Task: estimate the BLYP result for cubic AlNbO$_{4}$ (aluminium niobate) (space group F-43m).
Answer: compression modulus 89 GPa

Task: estimate the HSEsol result for tetragonal AuAsO$_{4}$ (space group I-4).
Answer: calculated band-gap energy 3.80 eV

Task: estimate the BEEF-vdW result for cubic GaCuRhTi (space group F-43m) (remark: without LO-TO splitting).
Answer: highest-frequency Γ mode without LO–TO splitting 229 cm⁻¹

Q: What does r2SCAN meta-GGA give for monoclinic SnPb$_{5}$S$_{6}$ (space group C2/m)?
A: The volume per atom is 26.3 Å³ per atom.

Task: estimate the HSE06 hybrid DFT result for tetragonal Zn$_{6}$CuHf (space group P4/mmm).
Answer: volume per atom 15.2 Å³ per atom

Q: What does BLYP give for cubic InNiRuSc (space group F-43m)?
A: The minimum optical phonon frequency ω$_{min}$ at the Γ point (imaginary modes negative) is 138.1 cm⁻¹.

Q: What does HSE06 hybrid DFT give for Ga2TeSe (space group R-3m)?
A: The Θ$_{D}$ (elastic) is 200.8 K.

Q: What does HLE17 give for orthorhombic ZrMoHfCN$_{2}$ (space group Cmcm)?
A: The density of electronic states g(E) within roughly 0.4 eV on either side of the Fermi level is 0.603 states/eV per atom.

Q: What does vdW-DF-C09 give for BaLaIr2Ge2 (space group P4mm)?
A: The density of electronic states g(E) within roughly 0.2 eV on either side of the Fermi level is 0.507 states/eV per atom.

Q: What does HSE03 give for hexagonal GaAl (space group P-6m2)?
A: The density of electronic states g(E) within roughly 0.2 eV on either side of the Fermi level is 0.380 states/eV per atom.

Task: estimate the HSE06+D3 result for monoclinic CaSrI$_{4}$ (space group P2/m) ((100) plane strained biaxially by +2%).
Answer: lattice constant a 7.019 Å, unit-cell parameter b 4.741 Å, unit-cell edge length c 8.244 Å, density 3.845 g/cm3, average distance from each atom to its closest neighbor 3.196 Å and shortest I–X distance (X in the first shell) 3.170 Å

Q: What does HSE06 hybrid DFT give for trigonal TiCaTeO$_{6}$ (space group P312)?
A: The calculated E$_{g}$ (direct) is 4.567 eV.

Task: estimate the SevenNet-0 (machine-learned potential) result for trigonal In$_{3}$Pd$_{2}$Cu (space group P-3m1).
Answer: volume per atom 17.8 Å³ per atom

Task: estimate the r2SCAN meta-GGA result for LiCd2AlO4 (space group I-42m) (on the lattice of LiZn2AlO4).
Answer: minimum optical phonon frequency ω$_{min}$ at the Γ point (imaginary modes negative) 102.0 cm⁻¹, mean clamped-ion dielectric constant 3.751, long-wavelength index of refraction (isotropic average) 1.937 and birefringence n$_{∥}$ − n$_{⊥}$ relative to the optic axis 0.031

Task: estimate the r2SCAN meta-GGA result for Cu4CdSrO6 (space group Pmm2, No. 25).
Answer: volume per atom 12.5 Å³ per atom

Task: estimate the DFT-LDA result for orthorhombic CdCa$_{3}$O$_{4}$ (space group Pmmm).
Answer: calculated E$_{g}$ (direct) 2.572 eV

Task: estimate the GGA-PBEsol result for Ca3WO6 (space group C2/m) (+3% uniaxial strain along [100], other dimensions held).
Answer: mean clamped-ion dielectric constant 4.381 and long-wavelength index of refraction (isotropic average) 2.093

Task: estimate the r2SCAN meta-GGA result for orthorhombic GaAlMgO$_{4}$ (space group Imma) (remark: without LO-TO splitting).
Answer: highest-frequency Γ mode without LO–TO splitting 759 cm⁻¹

Q: What does r²SCAN+rVV10 give for tetragonal NiPtCo$_{2}$Mo$_{2}$ (space group P4/mmm) (with the lattice vectors of Fe$_{2}$Co$_{2}$PtNi)?
A: The density of electronic states g(E) within roughly 0.2 eV on either side of the Fermi level is 0.960 states/eV per atom.

Task: estimate the r²SCAN+D3(BJ) result for rhombohedral GaS (gallium monosulfide) (space group R3m).
Answer: lattice constant a 3.577 Å, unit-cell edge length c 23.19 Å, density 3.947 g/cm3, average distance from each atom to its closest neighbor 2.326 Å and shortest Ga nearest-neighbor distance 2.325 Å
Experiment gives it a = 3.601, c = 23.38 Å (3-layer polytype, powder, X-ray diffraction). Experiment gives GaS (hexagonal (lamellar), P63/mmc) a density of 3.86 g/cm³.

Task: estimate the GGA-PBEsol result for GaAl2As2Sb (space group Imm2).
Answer: aggregate shear-wave velocity V$_{S}$ 2.872 km/s and Θ$_{D}$ (elastic) 326.1 K

Q: What does GFN1-xTB (tight binding) give for trigonal SnGeSi (space group P-3m1) ((0001) plane strained biaxially by +1.5%)?
A: The elastic strain energy is 3.818 meV atom⁻¹ and the mean in-plane stress σ$_{∥}$ (positive = tensile) is 1.534 GPa.

Q: What does GGA-PBEsol give for monoclinic PtPb$_{2}$SeS$_{2}$ (space group C2/c) (remark: without LO-TO splitting)?
A: The highest-frequency Γ mode without LO–TO splitting is 316 cm⁻¹.

Q: What does GGA-PBEsol give for tetragonal ScBa$_{2}$O$_{4}$ (space group I4/mmm) (remark: doubtful: two programs disagree under PBEsol)?
A: The density of electronic states g(E) within roughly 0.2 eV on either side of the Fermi level is 1.115 states/eV per atom.